Crystal  Space group  System  experimental value  Method  Remark  Result
CoAsO4  C2/m, No. 12  at 6 GPa  -  B1WC  -  calculated smallest direct gap 3.724 eV
Y3Ru2Cu  P4/mmm  -  -  HSE06 hybrid DFT  -  density of states within about 0.2 eV of the Fermi level 0.472 states/eV per atom
LuCo2Ge2  Fmmm  -  -  LAK  -  density of states within about 0.4 eV of the Fermi level 0.457 states/eV per atom
Mg2AlSn  I4/mmm, No. 139  -  -  DFT (PBEsol)  -  density of states within about 0.2 eV of the Fermi level 0.398 states/eV per atom; mean Fermi velocity 12.20 10⁵ m/s; shear modulus (Hill average) 19.96 GPa; Young's modulus (Hill average) 53.02 GPa; elastic constant C11 70.83 GPa; elastic constant C12 37.93 GPa
Ba2ZrSnO6  Fm-3m  -  -  DFT (PBEsol)  doubtful: two programs disagree under PBEsol  mean lattice thermal conductivity at 300 K 6.678 W/(m K); mean lattice thermal conductivity at 300 K with a single isotope of each element 6.744 W/(m K)
YSc2N  R-3m  -  -  DFT (PBEsol)  -  formation energy -0.97 eV/atom
normal spinel Zn2SnO4  -  on the lattice of Zn2PbO4  unstrained Zn2SnO4 (inverse spinel, Fd-3m): highest zone-centre phonon = 667 cm⁻¹ (ceramic, 300 K, Raman spectroscopy)  r2SCAN meta-GGA  without LO-TO splitting  highest zone-center phonon 650 cm-1
Sc3Ir2Sn  P4/mmm, No. 123  -  -  r2SCAN meta-GGA  -  volume 18.8 Å³/atom